When HfPtPdAu (No. 119) is calculated with PET-OMAD-S (machine-learned potential), the bulk modulus B_0 is 198 GPa.

We ran PET-OMat-S (machine-learned potential) on dilithium oxide (No. 136) (-2.4% isotropic strain within the (110) plane) and found that its strain energy E_s is 7.205 meV per atom and its average in-plane normal stress (+ tensile, − compressive) is -5.252 GPa.

We ran r2SCAN on Hg2SnSiAs4 (No. 82) and found that its density ρ is 6.703 g/cm3, its ⟨d_NN⟩ is 2.477 angstrom, its cell parameter a is 6.023 angstrom, its lattice constant c is 11.58 angstrom and its avg. NN distance at the Hg site (4 neighbors) is 2.657 angstrom.

When TiPtGe (No. 187) is calculated with LDA (remark: doubtful: it includes the strain energy of another functional's geometry), the ΔH_f is -0.81 eV atom⁻¹.

We ran r2SCAN on Sr3CuAg2As3 (R32) (-2% biaxial strain in the (10-10) plane) and found that its lattice constant c is 12.84 angstrom, its density ρ is 5.981 g/cm3, its ⟨d_NN⟩ is 2.713 angstrom, its minimum first-shell distance around As is 2.381 angstrom, its largest As–ligand distance in the first coordination shell is 2.604 angstrom and its strain component in the direction normal to (10-10) is 1.049 %.

We ran r2SCAN on CuO (P42/mmc) (+4.5% biaxial strain in the (100) plane, other dimensions held) and found that its ⟨d_NN⟩ is 1.984 angstrom, its minimum first-shell distance around O is 1.973 angstrom and its largest O–ligand distance in the first coordination shell is 2.018 angstrom.

We ran LDA on TiV5C3 (R3) and found that its electronic density of states near the Fermi level (within about 0.2 eV) is 0.816 states/eV per atom.

When BaAg2Te2 (No. 164) is calculated with PBEsol, the directionally averaged hole effective mass (harmonic mean) is 0.183 m_e.

When Sr2Mn3As2O2 (No. 119) (at the lattice parameters of Ba2Mn3As2O2) is calculated with PBEsol, the electronic density of states near the Fermi level (within about 0.2 eV) is 0.407 states/eV per atom, the spin polarization near the Fermi level is -45.03 % and the maximum spin magnetic moment on a single atom is 3.647 μB. Measurements on unstrained Sr2Mn3As2O2 (I4/mmm) find an ordered moment of 3.4 μB (for Mn, 4 K, neutron powder diffraction).

We ran PET-OMAD-S (machine-learned potential) on CaZnPtGe2 (I-4m2) (remark: without LO-TO splitting) and found that its top zone-centre optical mode is 247 cm^-1.

We ran r2SCAN on NiRh3Al8 (No. 221) and found that its ΔH_f is -0.65 eV atom⁻¹.

We ran LDA on ordered InP0.8As0.2 (No. 44) and found that its average volume per atom is 25.1 Å3/atom.

When Ca2AlIn3O8 (Pm) is calculated with r2SCAN, the density ρ is 5.270 g/cm3, the ⟨d_NN⟩ is 2.091 angstrom, the cell parameter a is 6.080 angstrom, the b lattice parameter is 4.093 angstrom, the lattice constant c is 7.519 angstrom and the angle between the a and c axes of the conventional cell is 102.6 °.

We ran HSE06 on MgGa2GeN4 (Pmm2) and found that its calculated minimum direct band gap is 2.353 eV.

When Sc2P (No. 129) (at the lattice parameters of Sc2As) is calculated with r2SCAN, the bulk resistivity × MFP, c direction is 88.97 10⁻¹⁶ Ω m².

When TiNbB4 (Pmmm) (1 + 1 superlattice) is calculated with r2SCAN, the density ρ is 5.736 g/cm3, the ⟨d_NN⟩ is 1.969 angstrom, the cell parameter a is 3.069 angstrom, the b lattice parameter is 3.264 angstrom, the lattice constant c is 5.319 angstrom and the average distance d_avg from Ti to the 12 nearest atoms is 2.398 angstrom.